formula; symmetry; system; functional; remark; result; lab value
Ca2 S2 Se1; C2/m, monoclinic; -; r2SCAN meta-GGA; -; frequency of the lowest Γ-point optical mode (negative values denote imaginary frequencies) 46.61 1/cm; -
Ta2GaC MAX phase; -; +2.4% biaxial strain in the (0001) plane; SevenNet-l3i5 (machine-learned potential); -; frequency of the lowest Γ-point optical mode (negative values denote imaginary frequencies) 52.39 1/cm; -
Cu5 Sc1; P6/mmm, hexagonal; -; DFT (PBEsol); -; volume per atom 13.5 Å³/atom; -
Au2 Cu2 Mo1; P-3m1, trigonal; -; r2SCAN meta-GGA; without LO-TO splitting; highest phonon wavenumber at q = 0 (without LO–TO splitting) 238 1/cm; -
La1 Pt1 Si3; I4mm, tetragonal; -; DFT (PBEsol); -; near-Fermi-level density of states (DOS, window half-width ≈ 0.2 eV) 0.297 states/eV per atom; -
Pd3 S2 Sn2; R-3m, rhombohedral; -; HSE06 hybrid DFT; -; ΔHf -0.52 eV atom⁻¹; -
rhombohedral BaTiO3; -; +1% uniaxial strain along [11-20]; r2SCAN meta-GGA; -; volume per atom 13.0 Å³/atom; unstrained BaTiO3 (R3m): volume 12.83 Å³/atom (diffraction)
Si5C; Cm; -; GFN1-xTB (tight binding); -; near-Fermi-level density of states (DOS, window half-width ≈ 0.4 eV) 0.088 states/eV per atom; -
Ge1 Te1; Cmcm, orthorhombic; -; HISS; -; computed bandgap 0.00 eV; Ge1 Te1 (distorted rock salt, R3m): band gap 0.6 eV
C3 F1 La2 Na1 O9; P-6m2, hexagonal; -; EV93; doubtful; conduction-band effective mass 6.03 m_0; -
Mg1 Mn1 O6 Te1; P312, trigonal; -; SevenNet-l3i5 (machine-learned potential); not the ground state; frequency of the lowest Γ-point optical mode (negative values denote imaginary frequencies) 162.3 1/cm; -
Cu1 Ga1 Mg4; I422, tetragonal; -; DFT-LDA; -; frequency of the lowest Γ-point optical mode (negative values denote imaginary frequencies) 129.8 1/cm; -
Cu1 Ni1 Rh1; P4mm, tetragonal; -; DFT (PBEsol); -; volume per atom 11.9 Å³/atom; -
D022 TaNi3; -; -2.4% biaxial strain in the (001) plane; EAM (force field); -; "elastic strain energy 14.38 meV per atom; average in-plane normal stress (+ tensile, − compressive) -8.312 GPa"; -
Ni2 Sc1 Zr1; Amm2, orthorhombic; -; DFT (PBEsol); -; "near-Fermi-level density of states (DOS, window half-width ≈ 0.2 eV) 0.715 states/eV per atom; average band velocity magnitude at EF 3.204 10⁵ m/s; arithmetic mean of the Voigt and Reuss shear moduli 36.08 GPa; Young's modulus (Voigt–Reuss–Hill average) 98.87 GPa; orientationally averaged unscreened plasma frequency 3.776 eV; bulk resistivity × MFP, directional mean 13.23 10⁻¹⁶ Ω m²"; -
CaTeF6; C2/m; -; r2SCAN meta-GGA; -; ΔHf -2.88 eV atom⁻¹; -